DFT results

Task: estimate the MACE-MPA-0 (machine-learned potential) result for BaCuO$_4$Ti (I4mm).
Answer: average volume per atom 13.1 Å³/atom

Q: What does PBE give for a sheet of BN (+2.4% uniaxial strain along a shortest lattice vector) (remark: without LO-TO splitting)?
A: The highest optical phonon frequency at Γ is 1314 cm-1.

Task: estimate the PBE result for In (I4/mmm).
Answer: average volume per atom 27.5 Å³/atom
Measurements on it find a volume of 26.14 Å³/atom (diffraction).

Task: estimate the PET-OMat-S (machine-learned potential) result for AgBr$_2$Cu (P3m1) ((0001) plane strained biaxially by +0.5%).
Answer: E$_{strained}$ − E$_{unstrained}$ 0.159 meV/atom and mean in-plane stress (negative in compression) 0.191 GPa

Q: What does PBEsol give for CuIn$_2$ (Cmmm)?
A: The density of electronic states g(E) within roughly 0.2 eV on either side of the Fermi level is 0.351 states/eV per atom.

Q: What does PET-OMAD-S (machine-learned potential) give for a freestanding sheet of NbSSe (in-plane strain: +1.5%, biaxial)?
A: The E$_{strained}$ − E$_{unstrained}$ is 4.750 meV/atom and the mean in-plane 2D stress (positive = tensile) is 1.525 N/m.

Q: What does PET-OMat-S (machine-learned potential) give for GaIn$_5$P$_6$ (P31m)?
A: The Hill-averaged shear modulus G$_H$ is 33.93 GPa, the VRH Young's modulus is 85.66 GPa, the C$_{11}$ is 108.1 GPa, the C$_{12}$ is 42.38 GPa, the C$_{13}$ is 27.82 GPa and the C$_{33}$ is 128.2 GPa.

Q: What does MACE-MPA-0 (machine-learned potential) give for Ga2AlP2N (P3m1)?
A: The C$_{44}$ is 45.13 GPa, the Poisson's ratio (Voigt–Reuss–Hill average) is 0.291, the Vickers hardness H$_V$ from an empirical formula is 7.273 GPa, the longitudinal sound velocity v$_l$ (polycrystalline) is 6.463 km s⁻¹, the aggregate shear-wave velocity V$_S$ is 3.511 km s⁻¹ and the θ$_D$ from the mean sound velocity is 452.1 K.

Q: What does MACE-MPA-0 (machine-learned potential) give for Ta3Nb4WC4 (P3m1) (remark: without LO-TO splitting)?
A: The highest optical phonon frequency at Γ is 606 cm-1.

Task: estimate the PBEsol result for hcp Ni (P63/mmc) (+1.6% uniaxial strain along [1-100], other dimensions held).
Answer: magnetization M 0.64 μB/atom
In experiments on unstrained Ni (fcc, Fm-3m), the saturation moment per atom is 0.6 μB.

Q: What does PBE+D3(BJ) give for AlBNP (P$\bar{6}$m2) (+2% equibiaxial strain in (0001), other strain components zero)?
A: The E$_{strained}$ − E$_{unstrained}$ is 19.96 meV/atom and the mean in-plane stress (negative in compression) is 10.89 GPa.

Task: estimate the HSE06 result for SbO2 (I41/amd).
Answer: computed energy gap 0.00 eV
When SbO2 (phase not stated) is measured, the optical gap is 2.95 eV (UV spectroscopy).